Simulation summary

In experiments on PtSi (Pnma), the volume is 14.95 Å³/atom (diffraction). According to PET-MAD-S 1.6 (machine-learned potential), platinum monosilicide (No. 198) has a volume per atom of 14.9 Å³/atom.
According to MS2, elemental tin (No. 59) (remark: doubtful: it includes the strain energy of another functional's geometry) has a ΔE (vs. Pm3̄m phase) of -48.38 meV/atom.
As measured, unstrained NiSi (Pnma) has a volume of 12.15 Å³/atom (diffraction). According to PET-OMat-S (machine-learned potential), B20 NiSi (P213) (-1% uniaxial strain along [001]) has a volume per atom of 11.4 Å³/atom.
At the hybrid DFT (HSE06) level, Ca₃GeS (No. 62) shows a computed band gap of 1.13 eV.
At the optB88-vdW level, ordered Ta₀.₅Nb₀.₅W (No. 15) shows a density of electronic states g(E) within roughly 0.4 eV on either side of the Fermi level of 0.702 states/eV per atom and a relative energy taking the C2/m atomic ordering with 44% unlike-species pairs as zero of -0.833 meV/atom.
At the DFT (PBEsol) level, ordered Ni₂Si₀.₅Ge₀.₅ (No. 187) shows a ΔH_f of -0.45 eV per atom.
At the DFT (PBEsol) level, Fe₂Mn (No. 164) shows a net magnetization of 1.67 μB per atom.
At the DFT (LDA) level, pyrargyrite silver orthothioantimonite (No. 161) (biaxially strained by +1.2% in the (0001) plane) (remark: doubtful: the gap is so narrow that the bands may be inverted) shows a reciprocal of the direction-averaged inverse hole effective mass of 0.405 m₀.
At the DFT (PBE) level, LiPSe₂ (No. 9) (remark: doubtful) shows an effective mass of electrons of 0.39 m₀.
According to PET-OMat-S (machine-learned potential), TaAlSe₄ (No. 187) (remark: doubtful: it includes the strain energy of another functional's geometry) has a ΔH_f of -0.55 eV per atom.
According to DFT (PBE), CuCoTiSb (No. 141) has a net magnetization of 0.27 μB per atom.
At the DFT (r2SCAN) level, Ga₃P₂As (No. 156) shows a lowest optical phonon frequency at Γ (imaginary shown as negative) of 66.75 cm⁻¹.